DFT-r2SCAN run on AgCaPO4 [Cmcm, orthorhombic] finished: mean atomic volume = 13 Å3/atom
r²SCAN+rVV10 run on BiSeBr [Pnma, orthorhombic] finished: mean atomic volume = 30 Å3/atom
r²SCAN+U run on WMoO4 [Cmmm] finished: mean atomic volume = 12 Å3/atom
DFT-r2SCAN run on AgNd3SiS7 [P63, hexagonal] finished: mean atomic volume = 22 Å3/atom
r²SCAN+U run on Sr3CrSn2O9 [C2/m] finished: mean atomic volume = 13 Å3/atom
DFT-r2SCAN run on Cr2GeC MAX phase finished: mean atomic volume = 12 Å3/atom
DFT-r2SCAN run on RuP2O7 [P-1, triclinic] finished: mean atomic volume = 13 Å3/atom
DFT-r2SCAN run on NASICON-type AgZr2P3O12 finished: mean atomic volume = 14 Å3/atom
r²SCAN+U run on V2MnBaLi2O8 [P-3, trigonal] finished: mean atomic volume = 12 Å3/atom [experimental value: volume = 12.64 Å³/atom (293 K, diffraction)]
r²SCAN+rVV10 run on ThSbTe [P4/nmm, tetragonal] finished: mean atomic volume = 30 Å3/atom
r²SCAN+rVV10 run on YBi2Cu2O4Se2 [I4/mmm] finished: mean atomic volume = 17 Å3/atom [experimental value: volume = 16.58 Å³/atom (diffraction)]
DFT-r2SCAN run on RuZnO4 [P2/c, monoclinic] finished: mean atomic volume = 11 Å3/atom